Crystal, Symmetry, Case, lab value, Functional, Result
Mg₂BaSi₂O₇, C2/c, -, -, HSE, theoretical smallest direct gap 6.508 eV
CuCoTi, I4mm, at 7.5 GPa, -, MACE-MPA-0 (machine-learned potential), volume 12 Å³ per atom
Ta3WAl12, Immm, +2% biaxial strain in the (001) plane, -, SevenNet-l3i5 (machine-learned potential), "energy relative to the unstrained cell 8.317 meV/atom; mean in-plane stress, positive in tension 4.154 GPa"
MoFeSr₂O₆, P4/mmm, P4/mmm order with 67% unlike pairs, MoFeSr2O6 (I4/mmm): volume = 12.28 Å³/atom (diffraction), GGA-PBEsol, volume 12 Å³ per atom